First-principles data

formula; space group; system; lab value; theory; calculated E_gap [eV]
A15 V3Sn; Pm-3n; -1.2% uniaxial strain along [111]; unstrained V3Sn (Pm-3n): band gap = 0 eV (a metal, no gap); BEEF-vdW; 0.00